{"formula": "FrAgGeF6", "sg": "P312", "case": "neutral F interstitial, 27-atom cell", "xc": "r2SCANh", "computed widest gap near the Fermi level [eV]": 3.614, "computed gap between filled and empty levels [eV]": 1.126, "net spin moment of the cell [μB]": 1, "largest spin moment on one atom [μB]": 0.324}
{"formula": "rutile MgF2", "sg": "P42/mnm, no. 136", "case": "O substituting for F, 12.5% O doping", "observed": "undoped MgF2 (P42/mnm): band gap 12.4 eV (reflectance)", "xc": "evGW0@r2SCAN", "computed widest gap near the Fermi level [eV]": 7.322, "computed gap between filled and empty levels [eV]": 7.322}
{"formula": "Ga5Al3As6Sb2", "sg": "Pm, no. 6", "case": "neutral Ga-on-Sb antisite defect (next to 1 Al and 3 Ga), 32-atom supercell", "xc": "HSE06", "computed widest gap near the Fermi level [eV]": 0.582, "computed gap between filled and empty levels [eV]": 0.000}
{"formula": "diamond-cubic Ge", "sg": "Fd-3m, no. 227", "case": "substitutional Nb, 1 out of 32", "xc": "HLE16", "computed widest gap near the Fermi level [eV]": 0.448, "computed gap between filled and empty levels [eV]": 0.000}
{"formula": "SnSi2N4", "sg": "Cc, no. 9", "case": "O substituting for N (site 2 of 4), 1 out of 16", "xc": "vdW-DF-cx", "computed widest gap near the Fermi level [eV]": 1.059, "computed gap between filled and empty levels [eV]": 0.000}
{"formula": "Cs2Hg3I8", "sg": "P1, no. 1", "case": "Br substituting for I (site 4 of 5), 1 out of 16", "xc": "DD-r2SCANH", "computed widest gap near the Fermi level [eV]": 3.315, "computed gap between filled and empty levels [eV]": 3.315}
{"formula": "CaHfSiO5", "sg": "C2/c, no. 15", "xc": "DD-PBE0", "computed widest gap near the Fermi level [eV]": 7.905, "computed gap between filled and empty levels [eV]": 7.905}
{"formula": "KBiO2", "sg": "C2/c, no. 15", "case": "Si substituting for Bi, 1 out of 8", "xc": "HSE06", "remark": "doubtful: a hybrid seldom loses a moment, so this one has probably kept a false state from its start", "computed widest gap near the Fermi level [eV]": 2.619, "computed gap between filled and empty levels [eV]": 0.000, "net spin moment of the cell [μB]": 0.000, "largest spin moment on one atom [μB]": 0.000}
{"formula": "Mg2CdZn3S6", "sg": "Cm, no. 8", "xc": "DD-RSH-CAM", "computed widest gap near the Fermi level [eV]": 4.061, "computed gap between filled and empty levels [eV]": 4.061}
{"formula": "Al5As4Sb", "sg": "Cm", "xc": "HSE06", "computed widest gap near the Fermi level [eV]": 1.681, "computed gap between filled and empty levels [eV]": 1.681}
{"formula": "CdAs2", "sg": "I4122, no. 98", "case": "Sc substituting for Cd, 1 out of 8", "observed": "undoped CdAs2 (tetragonal, I4122): band gap 1.0 eV", "xc": "r2SCAN", "computed widest gap near the Fermi level [eV]": 0.600, "computed gap between filled and empty levels [eV]": 0.000}
{"formula": "RbAg3Br6", "sg": "P1, no. 1", "xc": "TASK", "computed widest gap near the Fermi level [eV]": 3.332, "computed gap between filled and empty levels [eV]": 0.075}
{"formula": "Cd5ZnS4Te2", "sg": "P3m1", "xc": "HSEsol", "computed widest gap near the Fermi level [eV]": 0.593, "computed gap between filled and empty levels [eV]": 0.593}
{"formula": "beta-V2O5", "case": "Sc substituting for vanadium (4-fold site), 1 out of 8", "observed": "undoped V2O5 (orthorhombic Pmmn): optical gap 2.08 eV (powder, 300 K, UV-vis diffuse reflectance)", "xc": "GW (G0W0@r2SCAN)", "remark": "doubtful", "computed widest gap near the Fermi level [eV]": 0.761}
{"formula": "MgHgSeTe", "sg": "Pmm2, no. 25", "case": "Sb substituting for Te, 1 out of 8", "xc": "PBEsol", "computed widest gap near the Fermi level [eV]": 0.243, "computed gap between filled and empty levels [eV]": 0.000}
{"formula": "double perovskite Ba2YSbO6", "sg": "Fm-3m, no. 225", "xc": "HSE06", "computed widest gap near the Fermi level [eV]": 5.724, "computed gap between filled and empty levels [eV]": 5.724}
{"formula": "Be2SeTe", "sg": "P-4m2", "xc": "MS1", "computed widest gap near the Fermi level [eV]": 2.395, "computed gap between filled and empty levels [eV]": 2.395}
{"formula": "LiNbO2", "sg": "P63/mmc", "case": "Mn substituting for Li, 5.56% Mn", "xc": "HSE06", "computed widest gap near the Fermi level [eV]": 2.119, "computed gap between filled and empty levels [eV]": 0.000, "net spin moment of the cell [μB]": 4, "largest spin moment on one atom [μB]": 4.466}
{"formula": "Sr2HgO2Br2", "sg": "C2/m, no. 12", "xc": "r2SCAN+D3(BJ)-ATM", "computed widest gap near the Fermi level [eV]": 3.869, "computed gap between filled and empty levels [eV]": 3.869}
{"formula": "CuInTe2", "sg": "I-42d", "observed": "band gap 0.95 eV (chalcopyrite, 298 K)", "xc": "DD-RSH-CAM", "computed widest gap near the Fermi level [eV]": 1.178, "computed gap between filled and empty levels [eV]": 1.178}
{"formula": "chalcopyrite AgGaTe2", "observed": "band gap 1.36 eV", "xc": "HSEsol", "computed widest gap near the Fermi level [eV]": 1.124, "computed gap between filled and empty levels [eV]": 1.124}
{"formula": "In4Al3AsSb6", "sg": "Cm", "case": "neutral In vacancy (site 2 of 4), 42-atom cell", "xc": "HSE06", "computed widest gap near the Fermi level [eV]": 0.564, "computed gap between filled and empty levels [eV]": 0.000}
{"formula": "Ba2LaRuO6", "sg": "P-1, no. 2", "xc": "r2SCAN+D3(BJ)-ATM", "remark": "not the ground state", "computed widest gap near the Fermi level [eV]": 0.994, "computed gap between filled and empty levels [eV]": 0.994}
{"formula": "Cd4Hg2SSe5", "sg": "R3", "case": "neutral Hg vacancy (site 2 of 2), 24-atom cell", "xc": "DD-PBE0", "remark": "doubtful", "computed widest gap near the Fermi level [eV]": 0.563, "net spin moment of the cell [μB]": 0.250, "largest spin moment on one atom [μB]": 0.039}